Computed values

At the HSE03 level, Ag2CoSnO4 (C2/m) (spins alternating (001) planes) shows a max. atomic spin moment ms of 2.627 μ_B.
At the PBE+U level, YCuMn3O8 (P3m1) shows a max. atomic spin moment ms of 3.280 μ_B.
According to LDA (VWN), CoBr2 (#164) has a max. atomic spin moment ms of 2.423 μ_B. In experiments on it, the ordered moment is 2.8 μB (hexagonal, for Co, neutron diffraction).
According to PBE+U, rhombohedral FeBiO3 ((0001) in-plane biaxial strain of +3%) has a max. atomic spin moment ms of 3.826 μ_B. Experiment gives FeBiO3 (R3c) an ordered moment of 3.9 μB (for Fe, give or take 0.2, including the spin that spreads onto neighbouring oxygen, at 5 K, by inelastic neutron scattering, on a single crystal).
At the PBE+U level, VCu2OF4 (#63) shows a max. atomic spin moment ms of 1.910 μ_B.
At the PBE+U level, FePb2Ge2O7 (#113) shows a max. atomic spin moment ms of 3.710 μ_B.
According to DFT (LDA), FeBiSc2O6 (#146) ((11-20) in-plane biaxial strain of +4.5%) has a max. atomic spin moment ms of 4.056 μ_B.
According to LDA+U, Mn3NiLi2O8 (#166) ((0001) in-plane biaxial strain of -0.5%) (remark: not the ground state) has a max. atomic spin moment ms of 3.065 μ_B. Experimentally, unstrained LiNi0.5Mn1.5O4 (cation-ordered cubic spinel, P4332) has an ordered moment of 2.8 μB (for Mn, 5 K, neutron powder diffraction).
According to LDA+U, MnO2 (#102) has a max. atomic spin moment ms of 2.907 μ_B. Measurements on MnO2 (rutile, P42/mnm) find an ordered moment of 2.34 μB (for Mn, neutron scattering).
According to WC, Gd2O2Se (P-3m1) has a max. atomic spin moment ms of 6.905 μ_B.
At the AM05 level, MnBaSb2 (#139) (-0.75% uniaxial deformation along [110]) shows a max. atomic spin moment ms of 4.065 μ_B. In the lab, MnBaSb2 (I4/mmm) shows an ordered moment of 3.95 μB (for Mn, at 4 K, by neutron diffraction, on a single crystal).
According to DFT-PBEsol, NbCrPbSrO6 (#216) ((001) in-plane biaxial strain of -2.25%) has a max. atomic spin moment ms of 2.510 μ_B.
At the PBE+U level, In4NiEu (#11) shows a max. atomic spin moment ms of 6.730 μ_B.
At the PBE+U level, AlFeEu2F9 (#4) shows a max. atomic spin moment ms of 6.740 μ_B.
At the DFT-PBEsol level, NiK2F4 (#139) ((001) in-plane biaxial strain of -1.2%) shows a max. atomic spin moment ms of 1.710 μ_B, a strain energy per atom of 2.291 meV atom⁻¹ and an average in-plane stress (σxx + σyy)/2 (tensile > 0) of -1.527 GPa. When unstrained NiK2F4 (NiK2F4 type, I4/mmm) is measured, the ordered moment is 2 μB (for Ni).
At the DFT-PBE level, Zn13Fe4Si4 (#216) shows a max. atomic spin moment ms of 0.000 μ_B.